1. Os₄FeGa₅ (P4/mmm): DFT-r2SCAN density 14.23 g/cm³, mean distance to the nearest neighbour 2.594 Å, lattice constant a 3.051 Å, lattice constant c 14.60 Å
2. IrPt5Cu4 (P4/mmm): DFT-PBEsol (remark: without LO-TO splitting) top optical phonon 238 cm⁻¹
3. Ir3PtAl4 (P2/m): rSCAN (remark: doubtful: it includes the strain energy of another functional's geometry) energy of formation -0.9 eV per atom
4. ReMoO₆ (P4/mmm): SevenNet-l3i5 (machine-learned potential) bulk modulus 211 GPa
5. CdHg₃Ge₂Si₂P₈ (C2): DFT-r2SCAN volume 22 Å³ per atom
6. 1T''-VTe₂ (C2/m): rev-vdW-DF2 density of states within about 0.2 eV of the Fermi level 0.573 states/eV per atom
7. Cs₂SiF₆ (Fm3̄m): DFT-r2SCAN static permittivity 5
8. rock salt SnSe (Fm3̄m): DFT-r2SCAN volume 27 Å³ per atom [experiment: volume = 27.27 Å³/atom (diffraction)]
9. ordered CdSe₀.₅Te₀.₅ (Pmmn): DFT-r2SCAN energy of formation -0.5 eV per atom
10. C₄N₅S₃ (P1̄), +2% axial strain along [010] at fixed cross-section: r2SCAN+D3(BJ) density of states within about 0.4 eV of the Fermi level 0.184 states/eV per atom
11. SrCaMg2Ag4 (Pmm2), +2.4% biaxial strain in the (010) plane: r2SCAN+rVV10 density of states within about 0.2 eV of the Fermi level 0.439 states/eV per atom
12. Ru₂Mo₂Si₃Ge (P4mm), lattice fixed to that of Co₂Mo₂Si₃Ge: DFT-r2SCAN mean distance to the nearest neighbour 2.509 Å